DFT results

Q: What does r²SCAN give for PoGa2S4 (I4/m) (+2.4% biaxial strain in the (001) plane)?
A: The wavenumber of the lowest-lying optical phonon at the Brillouin zone centre (negative if imaginary) is 90.11 cm-1, the average high-frequency dielectric constant is 6.322, the isotropically averaged refractive index n(λ → ∞) is 2.514 and the n_e − n_o is -0.379.

Q: What does HISS+SOC give for Cs2F4Sr (I4/mmm) (-1% biaxial strain in the (001) plane)?
A: The wavenumber of the lowest-lying optical phonon at the Brillouin zone centre (negative if imaginary) is 30.46 cm-1.

Q: What does PET-OMat-S (machine-learned potential) give for AgBaPdSr (Amm2) (-2% biaxial strain in the (001) plane)?
A: The wavenumber of the lowest-lying optical phonon at the Brillouin zone centre (negative if imaginary) is 62.36 cm-1.

Q: What does HSE give for AuHf3Pt2 (P4/mmm)?
A: The wavenumber of the lowest-lying optical phonon at the Brillouin zone centre (negative if imaginary) is 32.04 cm-1.

Task: estimate the r²SCAN result for AlHf2Si2 (Immm) (+1.6% biaxial strain in the (010) plane).
Answer: wavenumber of the lowest-lying optical phonon at the Brillouin zone centre (negative if imaginary) 94.60 cm-1

Measurements on unstrained SnSe2 (P-3m1) find a thermal conductivity of 0.9 W/(m K) (single crystal, along c, 300 K, laser flash) and a thermal conductivity of 6.9 W/(m K) (single crystal, in the basal plane, 300 K, laser flash).
Task: estimate the rev-vdW-DF2 result for 1T-SnSe2 (P-3m1) (+1.5% biaxial strain in the (0001) plane).
Answer: wavenumber of the lowest-lying optical phonon at the Brillouin zone centre (negative if imaginary) 121.9 cm-1, directionally averaged lattice thermal conductivity κ_L at 300 K 3.869 W m-1 K-1, lattice thermal conductivity perpendicular to the c axis at 300 K 5.407 W m-1 K-1, κ_L along the c axis at 300 K 0.793 W m-1 K-1 and isotropic average of the lattice thermal conductivity tensor at 300 K in the absence of isotopic disorder 3.920 W m-1 K-1

Q: What does GGA-PBEsol give for HfMo3CN3 (Amm2)?
A: The wavenumber of the lowest-lying optical phonon at the Brillouin zone centre (negative if imaginary) is 47.08 cm-1.

Q: What does rVV10 give for AlFSe (C2/m)?
A: The wavenumber of the lowest-lying optical phonon at the Brillouin zone centre (negative if imaginary) is 33.36 cm-1.

Q: What does vdW-DF-cx give for Cu3Au-type HfIr3 (at 2 GPa)?
A: The wavenumber of the lowest-lying optical phonon at the Brillouin zone centre (negative if imaginary) is 137.7 cm-1.

Task: estimate the HSE03 result for AgInRh2 (P4/mmm).
Answer: wavenumber of the lowest-lying optical phonon at the Brillouin zone centre (negative if imaginary) 136.6 cm-1

Task: estimate the GGA-PBEsol result for As2Li2MgZn (P-4m2).
Answer: wavenumber of the lowest-lying optical phonon at the Brillouin zone centre (negative if imaginary) 100.4 cm-1

Q: What does r²SCAN give for LaPtGe3 (I4mm) (-1.5% uniaxial strain along [001])?
A: The wavenumber of the lowest-lying optical phonon at the Brillouin zone centre (negative if imaginary) is 78.08 cm-1.

Task: estimate the MACE-MPA-0 (machine-learned potential) result for AsInO8SbY (I-4m2).
Answer: wavenumber of the lowest-lying optical phonon at the Brillouin zone centre (negative if imaginary) 56.70 cm-1

Task: estimate the GGA-PBEsol result for C2N3Nb3Ta2 (P-6m2).
Answer: wavenumber of the lowest-lying optical phonon at the Brillouin zone centre (negative if imaginary) 78.75 cm-1, ρ_ph(300 K) in the ab plane 20.45 μΩ·cm, phonon-limited resistivity along the c axis at 300 K 165.5 μΩ·cm, electron-phonon coupling constant λ 0.382 and electronic mean free path ℓ at 300 K 5.468 nm

Q: What does PET-MAD-S 1.6 (machine-learned potential) give for In3BAs3Sb (Pmm2)?
A: The wavenumber of the lowest-lying optical phonon at the Brillouin zone centre (negative if imaginary) is 40.16 cm-1.

Measurements on unstrained KNbO3 (Amm2) find an electronic permittivity of 4.5 (single crystal, at 1060 nm, square of refractive index at 1.06 um) and a refractive index of 2.33 (at 633 nm).
Q: What does r²SCAN give for rhombohedral potassium metaniobate (R3m) (-1.5% uniaxial strain along [1-100])?
A: The wavenumber of the lowest-lying optical phonon at the Brillouin zone centre (negative if imaginary) is 103.3 cm-1, the average high-frequency dielectric constant is 4.884 and the isotropically averaged refractive index n(λ → ∞) is 2.210.